Calculations on ZrPt2Sn (P42/mmc) with MS1 yield an electronic density of states near the Fermi level (within about 0.4 eV) of 0.556 states/eV per atom.
Calculations on USb<sub>2</sub> (#129) (uniaxial strain ε = +0.5% along [100]) with DFT (PBEsol) yield an electronic density of states near the Fermi level (within about 0.4 eV) of 2.153 states/eV per atom, a largest atomic spin magnetic moment of 1.817 μB, an E<sub>strained</sub> − E<sub>unstrained</sub> of 0.095 meV per atom and an axial stress under uniaxial loading (tensile positive) of 0.239 GPa. Experiment gives unstrained USb2 (P4/nmm) an ordered moment of 1.88 μB (for U).
Calculations on LuFeSi (#62) with r2SCAN meta-GGA yield an electronic density of states near the Fermi level (within about 0.4 eV) of 0.960 states/eV per atom.
Calculations on NbMo2Si3C6 (P3m1) with HSE06 hybrid DFT yield an electronic density of states near the Fermi level (within about 0.4 eV) of 0.222 states/eV per atom.
Calculations on beta-Mn-type Mo<sub>3</sub>Al<sub>2</sub>C ((110) in-plane biaxial strain of +1.5%) with DFT (PBEsol) yield an electronic density of states near the Fermi level (within about 0.4 eV) of 0.658 states/eV per atom, an E<sub>strained</sub> − E<sub>unstrained</sub> of 6.144 meV per atom and a mean in-plane stress (negative in compression) of 5.121 GPa.
With r2SCAN meta-GGA, we obtain for NbMn<sub>8</sub>Ni<sub>3</sub> (#156) (remark: doubtful) an electronic density of states near the Fermi level (within about 0.4 eV) of 0.942 states/eV per atom, a near-E<sub>F</sub> spin polarization of -33.19 %, a Hill-averaged shear modulus G<sub>H</sub> of 36.64 GPa, a Hill-averaged Young's modulus of 87.69 GPa, a single-crystal elastic constant C11 of 64.70 GPa and a single-crystal elastic constant C12 of 4.88 GPa.
With HSE06 hybrid DFT, we obtain for Lu<sub>4</sub>Co<sub>2</sub>Sn<sub>5</sub> (#12) an electronic density of states near the Fermi level (within about 0.4 eV) of 0.400 states/eV per atom.
With HSE06 hybrid DFT, we obtain for Si5Ge6C (Pm) (at 3 GPa) an electronic density of states near the Fermi level (within about 0.4 eV) of 0.031 states/eV per atom.
With rev-vdW-DF2, we obtain for Ni<sub>3</sub>GeS<sub>2</sub> (#194) an electronic density of states near the Fermi level (within about 0.4 eV) of 0.832 states/eV per atom.
With v2-sregTM, we obtain for VFeCoGa (#216) an electronic density of states near the Fermi level (within about 0.4 eV) of 0.629 states/eV per atom, a near-E<sub>F</sub> spin polarization of 75.38 % and a largest atomic spin magnetic moment of 0.634 μB.
With r2SCAN+SOC, we obtain for NbTa<sub>2</sub>W<sub>8</sub> (#12) an electronic density of states near the Fermi level (within about 0.4 eV) of 0.400 states/eV per atom.
With N12, we obtain for Ni6Cu2Sn4BiSb (P1) an electronic density of states near the Fermi level (within about 0.4 eV) of 0.465 states/eV per atom.
Calculations on Sc2IrCo (P4/mmm) (P4/mmm order with 33% unlike pairs) with optPBE-vdW yield an electronic density of states near the Fermi level (within about 0.4 eV) of 0.388 states/eV per atom, a near-E<sub>F</sub> spin polarization of 12.95 % and a largest atomic spin magnetic moment of 0.451 μB.
Calculations on TiMo<sub>2</sub>TaSe<sub>8</sub> (#187) with rev-vdW-DF2 yield an electronic density of states near the Fermi level (within about 0.4 eV) of 0.347 states/eV per atom.
Calculations on TiRuPtZn (I-4m2) (on the lattice of TiCoPtZn) with DFT (PBEsol) yield an electronic density of states near the Fermi level (within about 0.4 eV) of 0.185 states/eV per atom.
Calculations on TaSn3Se8 (P-3m1) with rev-vdW-DF2 yield an electronic density of states near the Fermi level (within about 0.4 eV) of 0.241 states/eV per atom.